At the DFT (PBEsol) level, Mg4Ba in I4/mmm (on the lattice of BaAl4) shows a density of states within about 0.2 eV of the Fermi level of 1.060 states/eV per atom.

Measurements on unstrained ZnO (phase not stated) find a density of 5.68 g/cm³ (single crystal, hexagonal, class 6mm). Measurements on unstrained ZnO (zinc-blende, F-43m) find a = 4.47 Å. According to DFT (PBEsol), ZnO in F-43m (+3% biaxial strain in the (111) plane) has a lattice constant a of 4.612 Å, a density of 5.520 g/cm³, a mean distance to the nearest neighbour of 1.988 Å, a shortest distance from Zn to its first shell of neighbours of 1.988 Å, a longest distance from Zn to its first shell of neighbours of 2.002 Å and a strain normal to the (111) plane of -2.563 %.

Measurements on GeO2 (P3121) find a highest zone-centre phonon of 960 cm⁻¹ (Raman). According to DFT (r2SCAN), α-quartz GeO2 in P3121 (remark: without LO-TO splitting) has a top optical phonon of 938 cm⁻¹.

According to PBE+D3(BJ), ordered Hf0.5Ti0.5Br2.5Cl1.5 in P1 (+3% biaxial strain in the (001) plane, other dimensions held) has an energy relative to the unstrained cell of 4.082 meV/atom and a mean in-plane stress, positive in tension of 0.808 GPa.